compound, space group, method, remark, result, experimental value
Nb3LaO9, Pna21, HSEsol, -, calculated smallest valence-to-conduction band separation at the same k-point 3.72 eV; volumetric mass density 6.07 g/cm³; energy above the convex hull of competing phases -5 meV/atom, -
Sn2ZnO5, Cmcm, hybrid DFT (HSE06), -, calculated smallest valence-to-conduction band separation at the same k-point 3.04 eV; calculated E_g^SOC 2.81 eV; volumetric mass density 6.10 g/cm³; energy above the convex hull of competing phases 72 meV/atom, -
Sm2CsAsS2, P-3m1, hybrid DFT (HSE06), 4f levels left out, calculated smallest valence-to-conduction band separation at the same k-point 2.01 eV; calculated E_g^SOC 1.10 eV, -
Rh2Te3O9, P63/m, hybrid DFT (HSE06), -, calculated smallest valence-to-conduction band separation at the same k-point 3.00 eV, -
AcP, Fm-3m, hybrid DFT (HSE06), -, calculated smallest valence-to-conduction band separation at the same k-point 0.72 eV, -
TiMn2Sr6Ge3O18, P3m1, hybrid DFT (HSE06), -, calculated smallest valence-to-conduction band separation at the same k-point 2.86 eV, -
BaSiN2, Cmce, hybrid DFT (HSE06), -, calculated smallest valence-to-conduction band separation at the same k-point 4.30 eV, "band gap 4.1 eV (powder, diffuse reflectance)"
CdB2O4, Pccn, hybrid DFT (HSE06), -, calculated smallest valence-to-conduction band separation at the same k-point 5.41 eV; volumetric mass density 4.53 g/cm³; energy above the convex hull of competing phases 10 meV/atom, -
cotunnite-type CaF2, -, hybrid DFT (HSE06), -, calculated smallest valence-to-conduction band separation at the same k-point 10.02 eV, CaF2 (Fm-3m): smallest direct gap 12.1 eV (far-UV reflectance)
cubic AlPrO3, -, hybrid DFT (HSE06), 4f levels left out, calculated smallest valence-to-conduction band separation at the same k-point 4.76 eV, -
Nb2Ba2O7, Cmc21, hybrid DFT (HSE06), -, calculated smallest valence-to-conduction band separation at the same k-point 4.18 eV, -
HfY2S5, C2/m, hybrid DFT (HSE06), -, calculated smallest valence-to-conduction band separation at the same k-point 2.58 eV; calculated E_g^SOC 2.36 eV; volumetric mass density 4.13 g/cm³; energy above the convex hull of competing phases 43 meV/atom, -
Al3BiTe6, P-31m, hybrid DFT (HSE06), -, calculated smallest valence-to-conduction band separation at the same k-point 1.44 eV; calculated E_g^SOC 1.09 eV, -
Y2Co2O7, Fd-3m, DFT (r2SCAN), -, calculated smallest valence-to-conduction band separation at the same k-point 0.74 eV, -
Sn3O2I2, Pnma, hybrid DFT (HSE06), -, calculated smallest valence-to-conduction band separation at the same k-point 2.16 eV; calculated E_g^SOC 1.91 eV, -
Sr4BaO5, R3m, DFT (r2SCAN), -, calculated smallest valence-to-conduction band separation at the same k-point 3.61 eV, -
Ga3Al5Sb8, P-4, hybrid DFT (HSE06), -, calculated smallest valence-to-conduction band separation at the same k-point 1.56 eV; calculated E_g^SOC 1.21 eV, -
CuY2ErO6, P-1, hybrid DFT (HSE06), 4f levels left out, calculated smallest valence-to-conduction band separation at the same k-point 2.50 eV, -
K2VO8P2, P4bm, r2SCAN+U, -, calculated smallest valence-to-conduction band separation at the same k-point 2.61 eV, -
Ta2ThBa2N6, I4/mmm, DFT (r2SCAN), -, calculated smallest valence-to-conduction band separation at the same k-point 1.23 eV, -
AlGdLi2O4, I-42m, hybrid DFT (HSE06), -, calculated smallest valence-to-conduction band separation at the same k-point 6.75 eV; volumetric mass density 5.23 g/cm³; energy above the convex hull of competing phases 52 meV/atom, -
SnS2, P-3c1, hybrid DFT (HSE06), -, calculated smallest valence-to-conduction band separation at the same k-point 2.40 eV, "SnS2 (CdI2 type (C6), P-3m1): smallest direct gap 2.88 eV (direct transition, optical absorption)"
BaPbBi4NiTiSi12O36, P3, hybrid DFT (HSE06), -, calculated smallest valence-to-conduction band separation at the same k-point 2.55 eV, -
Zn7Cd5Se8S4, P1, hybrid DFT (HSE06), -, calculated smallest valence-to-conduction band separation at the same k-point 2.22 eV; calculated E_g^SOC 2.13 eV, -
Ga2InO4F, R-3m, hybrid DFT (HSE06), -, calculated smallest valence-to-conduction band separation at the same k-point 3.96 eV; calculated E_g^SOC 3.76 eV, -
Ba3OSe2, P4/nmm, hybrid DFT (HSE06), -, calculated smallest valence-to-conduction band separation at the same k-point 2.95 eV; volumetric mass density 5.02 g/cm³; energy above the convex hull of competing phases 37 meV/atom, -
C12F23I, P1, hybrid DFT (HSE06), -, calculated smallest valence-to-conduction band separation at the same k-point 4.97 eV; calculated E_g^SOC 4.93 eV, -
Sr2GeSiAs4, C2/c, hybrid DFT (HSE06), -, calculated smallest valence-to-conduction band separation at the same k-point 1.18 eV; calculated E_g^SOC 1.09 eV, -
Na6Ca4O26S6, P3, hybrid DFT (HSE06), -, calculated smallest valence-to-conduction band separation at the same k-point 5.95 eV, -
AlHg2Br5, P21, hybrid DFT (HSE06), -, calculated smallest valence-to-conduction band separation at the same k-point 3.57 eV; calculated E_g^SOC 3.51 eV, -
NbNa2KS4, P-421c, hybrid DFT (HSE06), -, calculated smallest valence-to-conduction band separation at the same k-point 2.93 eV, -
ThYTlTe4, P2/m, r2SCAN+rVV10, -, calculated smallest valence-to-conduction band separation at the same k-point 1.19 eV, -